## HfCo2Ni2Ga3 (P-4m2)
MACE-MPA-0 (machine-learned potential) results
formation energy from the elements: -0.4 eV/atom

## Au₂InBi₂ (P2₁/m, monoclinic)
r²SCAN results
remark: doubtful: it includes the strain energy of another functional's geometry
formation energy from the elements: 0.0 eV/atom

## LaAu₅ (F4̄3m, cubic)
OFR2 results
formation energy from the elements: -0.5 eV/atom

## Hf₃PdCu₂Zn₃ (P6̄2m, hexagonal)
MACE-MPA-0 (machine-learned potential) results
formation energy from the elements: -0.3 eV/atom

## BaLi₄Bi₂ (R3̄m, rhombohedral)
HSE06 results
formation energy from the elements: -0.8 eV/atom

## Cu₂AlBS₄ (Aem2, orthorhombic)
r²SCAN results
formation energy from the elements: -0.7 eV/atom

## Mg₄PdHg₂ (R3̄m, rhombohedral)
HSE06 results
formation energy from the elements: -0.4 eV/atom

## HgLi₂AcBi₂ (P3̄m1, trigonal)
PBEsol results
formation energy from the elements: -0.6 eV/atom

## Sc3IrZn2 (I4/mmm), I4/mmm order with 67% unlike pairs
PET-OMat-S (machine-learned potential) results
formation energy from the elements: -0.6 eV/atom

## HgN2 (C2/m)
PBEsol results
formation energy from the elements: 0.1 eV/atom

## La₄AgPdSn₈ (Cm, monoclinic)
PBEsol results
formation energy from the elements: -0.7 eV/atom

## Ca₂Cu₃AlGa₄ (P4̄m2, tetragonal)
PET-OMat-S (machine-learned potential) results
formation energy from the elements: -0.3 eV/atom

## Cs₃Na₃Bi₂ (P3m1, trigonal)
r²SCAN results
formation energy from the elements: -0.5 eV/atom

## GeTa₄C₄Sn (I4̄, tetragonal)
MACE-MPA-0 (machine-learned potential) results
remark: doubtful: it relaxed to a cell whose proportions differ from the given one's by over 8%
formation energy from the elements: 0.4 eV/atom

## KAu₂PSe₄ (I222, orthorhombic)
PBEsol results
formation energy from the elements: -0.3 eV/atom

## WMoSSe₃ (C2/m, monoclinic)
r²SCAN+D3(BJ) results
formation energy from the elements: -0.8 eV/atom

## B2 RhGa
RPA@PBEsol results
remark: doubtful: it includes the strain energy of another functional's geometry
formation energy from the elements: -0.7 eV/atom
lab value: formation enthalpy = -146.4 kJ/mol (powder, high-temperature direct synthesis calorimetry)

## TaCr₆Ge₆ (P6/mmm, hexagonal)
SOGGA results
formation energy from the elements: -0.2 eV/atom

## Ni₂V₂Si₃Ge (P4mm, tetragonal)
r²SCAN results
formation energy from the elements: -0.2 eV/atom

## Nb₆Mo (R3̄, rhombohedral)
PET-OMAD-S (machine-learned potential) results
formation energy from the elements: 0.0 eV/atom

## HfPt2Se3Te3 (P31m)
r²SCAN results
remark: doubtful: it includes the strain energy of another functional's geometry
formation energy from the elements: -0.6 eV/atom

## PbCdSe2 (Amm2)
r²SCAN+rVV10 results
formation energy from the elements: -0.5 eV/atom

## V₂Cr₃Fe (R3̄m, rhombohedral)
MACE-MPA-0 (machine-learned potential) results
formation energy from the elements: 0.0 eV/atom

## Li₂CrBr₅ (Cm, monoclinic)
PBEsol results
formation energy from the elements: -1.2 eV/atom

## CuInSi₂O₆ (R3, rhombohedral)
MACE-MPA-0 (machine-learned potential) results
formation energy from the elements: -2.1 eV/atom

## VIn2AlO6 (R3)
PBEsol results
formation energy from the elements: -2.1 eV/atom

## PdCo₃B₂ (Fmm2, orthorhombic)
SOGGA results
remark: doubtful: it includes the strain energy of another functional's geometry
formation energy from the elements: -0.2 eV/atom

## BiTeSe₃ (P2₁/m, monoclinic)
LDA results
remark: doubtful: it includes the strain energy of another functional's geometry
formation energy from the elements: -0.1 eV/atom

## PtCo₃Al₄ (P4/mmm, tetragonal)
SCAN results
remark: doubtful: it includes the strain energy of another functional's geometry
formation energy from the elements: -0.8 eV/atom

## Ta₃TiC₂Ge₂ (P3m1, trigonal)
LDA results
formation energy from the elements: -0.7 eV/atom

## thortveitite (scandium disilicate)
MS1 results
formation energy from the elements: -3.3 eV/atom

## CaHg₃STe₃ (Amm2, orthorhombic)
PBEsol results
formation energy from the elements: -0.4 eV/atom